First-principles data

Within PET-OMAD-S (machine-learned potential), Cu3Sn in Pm-3m is found to have a VRH shear modulus G of 34.51 GPa, an E_Hill of 93.94 GPa, an elastic modulus C11 of 154.0 GPa, an elastic modulus C12 of 92.29 GPa, an elastic modulus C44 of 37.18 GPa and a frequency of the highest optical mode at Γ in the computed cell of 221.8 cm⁻¹. In the lab, Cu3Sn (Cmcm) shows a Young's modulus of 108.3 GPa (polycrystal, static compression test). In the lab, Cu3Sn (Pmmn) shows a shear modulus of 41.69 GPa (293 K, from Young's modulus and Poisson's ratio measured in compression). L12 Pd3Sn in Pm-3m was studied in PBEsol, where its VRH shear modulus G equals 67.18 GPa, its E_Hill equals 179.2 GPa, its elastic modulus C11 equals 245.7 GPa, its elastic modulus C12 equals 146.2 GPa, its elastic modulus C44 equals 82.11 GPa and its ν (Hill average) equals 0.334. Ca6CuAu2Bi3 in Immm was studied in PBEsol, where its VRH shear modulus G equals 26.74 GPa, its E_Hill equals 67.20 GPa, its frequency of the highest optical mode at Γ in the computed cell equals 195.0 cm⁻¹, its mixing energy relative to Ca2AuBi and Ca2CuBi in the Fm-3m structure equals -0.216 meV per atom, its ν (Hill average) equals 0.257 and its isotropic aggregate V_P equals 3.404 km s⁻¹. Within PET-OMAD-S (machine-learned potential), Hg3SbI3 in Pm is found to have a VRH shear modulus G of 6.01 GPa, an E_Hill of 15.79 GPa, a ν (Hill average) of 0.313, an isotropic aggregate V_P of 1.830 km s⁻¹, an isotropic aggregate V_S of 0.954 km s⁻¹ and a Debye temperature from elastic constants of 93.19 K.